{"formula": "ordered Ge₀.₅Si₀.₅O₂", "sg": "Cmmm", "case": "+2% uniaxial strain parallel to [010]", "xc": "LDA", "computed smallest direct gap [eV]": 3.217}
{"formula": "Na₂K₂OBr₂", "sg": "I4/mmm", "xc": "PBE+D3(BJ)", "remark": "doubtful: it includes the strain energy of another functional's geometry", "formation energy [eV atom⁻¹]": -1.53}
{"formula": "Al₃As₂Sb", "sg": "I4̄m2", "xc": "LDA", "remark": "doubtful", "effective mass of electrons [m₀]": 0.39}
{"formula": "ordered Si₀.₅Ge₀.₅", "sg": "P6₃/mmc", "xc": "PBEsol", "remark": "doubtful: it includes the strain energy of another functional's geometry", "formation energy [eV atom⁻¹]": 0.28}
{"formula": "NbHfSr₂O₆", "sg": "P4/mmm", "case": "P = 3 GPa", "xc": "PBEsol", "D(E) averaged from about 0.2 eV below to about 0.2 eV above E_F [states/eV per atom]": 0.208}
{"formula": "FeRuTe₄", "sg": "P2/m", "case": "ε = +2% along [010], all other strain components zero", "xc": "LDA", "minimum optical phonon frequency ω_min at the Γ point (imaginary modes negative) [1/cm]": 108.8}
{"formula": "Pb3HfTi2O9", "sg": "P4/mmm", "xc": "r2SCAN", "remark": "doubtful: it includes the strain energy of another functional's geometry", "formation energy [eV atom⁻¹]": -2.65}
{"formula": "Ge₇S₂Se₅", "sg": "C2/m", "xc": "PET-MAD-S 1.6 (machine-learned potential)", "bulk elastic modulus [GPa]": 40}
{"formula": "w-boron nitride", "measured": "BN (F-43m): volume 5.91 Å³/atom (diffraction)", "xc": "revPBE", "atomic volume [Å³/atom]": 6.0}
{"formula": "NbTaCN", "sg": "P3m1", "case": "ε = +1% along [11̄00], all other strain components zero", "xc": "PBEsol", "D(E) averaged from about 0.2 eV below to about 0.2 eV above E_F [states/eV per atom]": 0.512, "average Fermi velocity [10⁵ m/s]": 3.708}
{"formula": "ZrMo₂CN₂", "sg": "I4/mmm", "xc": "PBEsol", "formation energy [eV atom⁻¹]": -0.56}
{"formula": "ordered CdSe₀.₂Te₀.₈", "sg": "C2/m", "xc": "revPBE", "atomic volume [Å³/atom]": 28.0}